HSE06 run on CsCl-type RhIn (space group Pm-3m) finished: volume = 16 A^3/atom [expt.: volume 16.32 Å³/atom (diffraction)]